compound  space group  system  theory  remark  result  experiment
AlIrTa  P-62m  -  DFT-PBEsol  -  E_f -0.6 eV atom⁻¹  -
SnTiZr  P4/nmm  -  DFT-PBEsol  -  bulk modulus B 118 GPa  -
Mg3Cu2In  P4/mmm  -1.5% biaxial strain in the (001) plane  MS0  -  DOS within ~0.2 eV of EF 0.290 states/eV per atom  -
Sr2CaIn3Bi6  C2/m  -  PET-MAD-S 1.6 (machine-learned potential)  -  VRH shear modulus G 11.89 GPa; Young's modulus E in the Hill approximation 32.31 GPa; max. Γ phonon freq. (computed cell) 157.0 cm^-1; SrInBi2–CaInBi2 mixing energy (P4/mmm endmembers as reference) -1.854 meV per atom; VRH Poisson's ratio 0.359; longitudinal sound velocity vl (polycrystalline) 2.577 km/s  -
AuScS2  P3m1  -  DFT-HSE06  -  calculated minimum direct band gap 2.286 eV  -
Cs3FrBr4  Cmmm  (010) plane strained biaxially by -1.5%  DD-RSH-CAM  -  calculated bandgap 7.4 eV  -
Ga3Cu2  P-3m1  under uniaxial strain of +2.25% in the [0001] direction  MGGAC  -  DOS within ~0.2 eV of EF 0.335 states/eV per atom  -
In3GaAlSb5  Imm2  -  DFT-r2SCAN  -  electron band mass 0.03 m₀  -
Sc2CuO  R3m  +3% biaxial strain in (0001), no Poisson relaxation  DFT-HSE06  -  DOS within ~0.2 eV of EF 0.543 states/eV per atom; ⟨vF⟩ 2.806 10⁵ m/s; strain-induced change in total energy 20.63 meV per atom; mean in-plane normal stress in the tension-positive convention 6.948 GPa  -
BaRhZn2  R-3m  -  DFT-r2SCAN  -  volume per atom 23 Å^3/atom  -
SrAuCuSi2  I-4m2  -  DFT-PBEsol  -  minimum optical phonon frequency ω_min at the Γ point (imaginary modes negative) 73.00 cm^-1; ab-plane electron-phonon resistivity at 300 K 15.11 micro-ohm cm; phonon resistivity ρph parallel to c at T = 300 K 9.645 micro-ohm cm; electron-phonon coupling constant λ 0.333; electronic MFP λe (T = 300 K) 11.12 nm  -
Ni2VSi2  I4/mmm  using the TaNi2Si2 cell parameters  DFT-r2SCAN  -  minimum optical phonon frequency ω_min at the Γ point (imaginary modes negative) 137.2 cm^-1  -
TiTaGe  Fmmm  -  DFT-HSE06  -  DOS within ~0.2 eV of EF 0.451 states/eV per atom  -
Ti3HfC2N2  Pmmm  -  optB86b-vdW  doubtful: it includes the strain energy of another functional's geometry  E_f -1.5 eV atom⁻¹  -
NbGaO4  I-4  -  HSE06+BSE  -  EB of the lowest-lying direct exciton 2.526 eV; E_opt (first bright exciton) 4.270 eV; 589 nm refractive index with excitonic contributions included 1.680  -
Ta2NbHfC4  P2/m  -  DFT-PBEsol  -  volume per atom 11 Å^3/atom  -
BiScS2  C2/c  under uniaxial strain of -2.4% in the [010] direction  DFT-r2SCAN  -  minimum optical phonon frequency ω_min at the Γ point (imaginary modes negative) 23.54 cm^-1  -
SnPbGe4S2Te4  Cm  -  DFT-HSE06  doubtful: it includes the strain energy of another functional's geometry  SnGe2STe2–PbGe2STe2 mixing energy (P3m1 endmembers as reference) -2.223 meV per atom  -
HfMgO3  R3c  -  DFT (LDA)  -  calculated minimum direct band gap 5.349 eV  -
NbRb3O4  Imm2  -  DFT-PBEsol  -  E_f -2.1 eV atom⁻¹  -
Ca2Ge2PAs3  C2  -  DFT-PBEsol  -  minimum optical phonon frequency ω_min at the Γ point (imaginary modes negative) 49.43 cm^-1  -
KB3S5  P1  under uniaxial strain of -1.2% in the [010] direction  DFT-PBEsol  -  volume per atom 20 Å^3/atom  -
TaNS  R-3m  -  rev-vdW-DF2  -  electron band mass 0.45 m₀  -
Sn3TeSe8  R-3m  [11-20]–[0001] shear strain: +2.25%  rVV10  without LO-TO splitting  highest Γ-point phonon frequency 222 cm^-1  -
NiIrZrZn  F-43m  using the MgZrIrNi cell parameters  DFT-r2SCAN  without LO-TO splitting  highest Γ-point phonon frequency 199 cm^-1  -
TiZrB4  P6/mmm  -  DFT-HSE06  -  DOS within ~0.2 eV of EF 0.112 states/eV per atom  -
PbSiS2Se2  C2  -  DFT-r2SCAN  -  hole eff. mass (directional harmonic avg.) 0.597 m₀; VRH shear modulus G 9.94 GPa; Young's modulus E in the Hill approximation 24.85 GPa; VRH Poisson's ratio 0.251; longitudinal sound velocity vl (polycrystalline) 2.596 km/s  -
AlZn2Ti3  P4/mmm  -  LAK  -  DOS within ~0.2 eV of EF 0.957 states/eV per atom  -
NbWSe4  Cm  -  r²SCAN+rVV10  -  minimum optical phonon frequency ω_min at the Γ point (imaginary modes negative) 97.73 cm^-1  -
monoclinic As2Te3  -  under uniaxial strain of -3% in the [001] direction  HSE06+D3(BJ)  -  volume per atom 26 Å^3/atom  unstrained As2Te3 (C2/m): volume 28.47 Å³/atom (diffraction)
Zr4Si2CN  P-3m1  -  r²SCAN-L  -  E_f -1.0 eV atom⁻¹  -
ZnCs2Cl2F3  Cmmm  -  DFT-PBEsol  -  DOS within ~0.4 eV of EF 0.333 states/eV per atom; VRH shear modulus G 14.71 GPa; Young's modulus E in the Hill approximation 37.97 GPa; max. Γ phonon freq. (computed cell) 476.3 cm^-1; VRH Poisson's ratio 0.291; longitudinal sound velocity vl (polycrystalline) 3.404 km/s  -